According to N12, LiZnAs (space group P4/nmm) has an average volume per atom of 16.5 A^3/atom.
At the LDA level, rhombohedral Ag<sub>2</sub>Cl<sub>6</sub>Zr (space group R-3, rhombohedral) (ε<sub>biax</sub> = -2% in the (0001) plane) shows an average volume per atom of 22.0 A^3/atom.
At the r²SCAN level, CsLaS2 (space group R3m) shows an average volume per atom of 33.0 A^3/atom.
According to SevenNet-0 (machine-learned potential), trigonal CGe<sub>5</sub>Si<sub>2</sub> (space group P3m1, trigonal) (-0.75% axial strain in the [11-20] direction) has an average volume per atom of 19.4 A^3/atom.
According to PET-MAD-S 1.6 (machine-learned potential), Ruddlesden-Popper F<sub>7</sub>K<sub>3</sub>Zn<sub>2</sub> (ε<sub>biax</sub> = +1.6% in the (100) plane) has an average volume per atom of 14.7 A^3/atom. In experiments on unstrained F7K3Zn2 (I4/mmm), the volume is 14.60 Å³/atom (diffraction).
According to PET-MAD-S 1.6 (machine-learned potential), tetragonal Cs<sub>2</sub>F<sub>4</sub>Sr (space group I4/mmm, tetragonal) (under an applied pressure of 4 GPa) has an average volume per atom of 21.8 A^3/atom.
At the HISS+SOC level, LaNb2Al4 (space group I4/mmm) shows an average volume per atom of 19.3 A^3/atom.
At the r²SCAN level, orthorhombic HgSTeZn (space group I2<sub>1</sub>2<sub>1</sub>2<sub>1</sub>, orthorhombic) (-0.75% axial strain in the [001] direction) shows an average volume per atom of 26.9 A^3/atom.